{"compound": "Sr2SiCN4", "space_group": "C2/m", "system": "-2.4% (001) biaxial strain", "method": "PBEsol", "harmonic mean of the directional hole effective masses [m0]": 1.169, "energy difference ΔE with respect to the unstrained lattice [meV per atom]": 4.565, "mean in-plane stress σ∥ (positive = tensile) [GPa]": -1.479}
{"compound": "NiAgCuAl5", "space_group": "P3m1", "method": "r2SCAN", "volume [A^3/atom]": 14.9}
{"compound": "SrScS2", "space_group": "Imma", "system": "P-1 order", "method": "AM05", "D(E) averaged from about 0.4 eV below to about 0.4 eV above EF [states/eV per atom]": 0.446}
{"compound": "Mg2ZrMnN4", "space_group": "P2/m", "system": "constrained to the Mg2ZrTiN4 lattice", "method": "PBEsol+DMFT", "theoretical band-gap energy [eV]": 1.20}
{"compound": "H6SeSBr2", "space_group": "R3m", "system": "-0.5% (0001) biaxial strain", "method": "r2SCAN+D3(BJ)", "remark": "doubtful: it relaxed to a cell whose proportions differ from the given one's by over 8%", "volume [A^3/atom]": 15.5}
{"compound": "MnPdPtO6", "space_group": "P-31c", "system": "spin-restricted", "method": "PBEsol", "theoretical band-gap energy [eV]": 0.00}
{"compound": "AsSe", "space_group": "P63/mmc", "system": "at 4.5 GPa", "method": "LDA", "theoretical band-gap energy [eV]": 0.00, "experiment": "AsSe (amorphous) at ambient pressure: optical gap 2.0 eV (approximate)"}
{"compound": "RhNi6Cu5", "space_group": "Immm", "method": "SevenNet-l3i5 (machine-learned potential)", "bulk modulus K [GPa]": 173}
{"compound": "CuPb5", "space_group": "P4/mmm", "method": "PBEsol", "volume [A^3/atom]": 26.7}
{"compound": "HfVSi", "space_group": "P4/nmm", "method": "LDA", "D(E) averaged from about 0.2 eV below to about 0.2 eV above EF [states/eV per atom]": 0.457}
{"compound": "NiVO4", "space_group": "P2/c", "method": "HSE06", "net spin moment [μB per atom]": 0.17}
{"compound": "beta-iron sesquioxide", "method": "OFR2", "D(E) averaged from about 0.4 eV below to about 0.4 eV above EF [states/eV per atom]": 0.815, "spin polarisation in the vicinity of the Fermi level [%]": -45.27, "maximum spin magnetic moment on a single atom [μ_B]": 3.904, "experiment": "ordered moment 4.02 μB (for Fe, 10 K, neutron powder diffraction)"}
{"compound": "TiNiGeSi", "space_group": "Pmn21", "method": "PBEsol", "volume [A^3/atom]": 13.5}
{"compound": "Nb3MoN4", "space_group": "P-6m2", "system": "+1% (0001) biaxial strain", "method": "PBEsol", "volume [A^3/atom]": 10.4}
{"compound": "K2CdSnI6", "space_group": "R3", "system": "(0001) plane strained biaxially by +2%, remaining dimensions unchanged", "method": "HSE06", "theoretical band-gap energy [eV]": 1.99}
{"compound": "Mg2Cu", "space_group": "Fm-3m", "method": "r2SCAN", "D(E) averaged from about 0.2 eV below to about 0.2 eV above EF [states/eV per atom]": 0.448, "mean Fermi velocity ⟨vF⟩ [10⁵ m/s]": 9.892, "G_VRH [GPa]": 13.46, "isotropic Young's modulus in the Voigt–Reuss–Hill (VRH) scheme [GPa]": 37.00, "C11 [GPa]": 80.21, "C12 [GPa]": 33.83}
{"compound": "Mo3VTe8", "space_group": "Pmm2", "method": "vdW-DF2", "volume [A^3/atom]": 29.7}
{"compound": "Y8C2BiPb3", "space_group": "Amm2", "system": "+1.6% biaxial strain in the (001) plane, other dimensions held", "method": "r2SCAN", "mean distance to the closest neighbouring atom [Å]": 2.684, "shortest Bi–neighbor distance in the first coordination shell [Å]": 3.235, "longest Bi bond length in the first coordination shell [Å]": 3.473}
{"compound": "Zr4Pt2NiPd", "space_group": "Pm", "system": "+0.8% (001) biaxial strain", "method": "r2SCAN", "longest Pt bond length in the first coordination shell [Å]": 2.947, "(001) out-of-plane strain [%]": -1.200}
{"compound": "BaAu", "space_group": "Pnma", "method": "LDA", "theoretical band-gap energy [eV]": 0.00}
{"compound": "ScC2", "space_group": "C2/c", "method": "PBEsol", "bulk modulus K [GPa]": 114}
{"compound": "Ni2In-type MnFeGe", "space_group": "P63/mmc", "method": "rSCAN", "remark": "doubtful: it includes the strain energy of another functional's geometry", "ΔHf [eV atom⁻¹]": -0.03}
{"compound": "ordered In0.25Ga0.75Ni", "space_group": "R-3m", "method": "MACE-MPA-0 (machine-learned potential)", "C44 [GPa]": 27.05, "isotropic Poisson ratio (VRH)": 0.402, "aggregate compressional wave velocity VP [km/s]": 4.306, "shear sound speed (polycrystalline) [km/s]": 1.741, "elastic-constant Debye temperature TD [K]": 247.5}
{"compound": "La3Mg4Lu", "space_group": "P4/mmm", "system": "+2.25% (001) biaxial strain", "method": "r2SCAN", "unit cell dimension a [Å]": 3.972, "unit-cell edge length c [Å]": 15.41, "volumetric mass density [g/cc]": 4.705, "mean distance to the closest neighbouring atom [Å]": 3.380, "shortest La–neighbor distance in the first coordination shell [Å]": 3.439, "longest La bond length in the first coordination shell [Å]": 3.972}
{"compound": "C4OS5", "space_group": "Pc", "method": "r2SCAN+D3(BJ)", "volume [A^3/atom]": 18.0, "experiment": "volume 18.66 Å³/atom (294 K, diffraction)"}
{"compound": "NiPt5Cu4", "space_group": "P4/mmm", "method": "PET-OMat-S (machine-learned potential)", "G_VRH [GPa]": 64.63, "isotropic Young's modulus in the Voigt–Reuss–Hill (VRH) scheme [GPa]": 174.1, "C11 [GPa]": 305.2, "C12 [GPa]": 124.8, "C13 [GPa]": 160.1, "C33 [GPa]": 218.8}
{"compound": "HfZrN2O", "space_group": "I4mm", "method": "LDA", "remark": "doubtful: it includes the strain energy of another functional's geometry", "ΔHf [eV atom⁻¹]": -2.51}
{"compound": "strontium cobalt tungstate", "space_group": "Fm-3m", "system": "+1.6% (001) biaxial strain", "method": "revTPSS", "D(E) averaged from about 0.2 eV below to about 0.2 eV above EF [states/eV per atom]": 0.294, "spin polarisation in the vicinity of the Fermi level [%]": -99.89, "maximum spin magnetic moment on a single atom [μ_B]": 2.622, "experiment": "unstrained Sr2CoWO6 (P21/c): ordered moment 2.35 μB (powder, for Co, 4 K, neutron diffraction)"}
{"compound": "β-iron disilicide", "method": "OFR2", "electron effective mass m* [m0]": 6.27}
{"compound": "TiVMo2O6", "space_group": "R3", "system": "under uniaxial strain of +1% in the [0001] direction", "method": "PBEsol", "remark": "doubtful", "D(E) averaged from about 0.2 eV below to about 0.2 eV above EF [states/eV per atom]": 0.532, "spin polarisation in the vicinity of the Fermi level [%]": -38.94, "maximum spin magnetic moment on a single atom [μ_B]": 0.972, "energy difference ΔE with respect to the unstrained lattice [meV per atom]": 0.855, "axial stress under uniaxial loading (tensile positive) [GPa]": 2.407}
{"compound": "SrMoWS6", "space_group": "C2/m", "method": "r2SCAN", "electron effective mass m* [m0]": 0.60}
{"compound": "dimagnesium titanate", "space_group": "Imma", "system": "-2.4% (010) biaxial strain", "method": "r2SCAN", "energy difference ΔE with respect to the unstrained lattice [meV per atom]": 12.18, "mean in-plane stress σ∥ (positive = tensile) [GPa]": -7.387}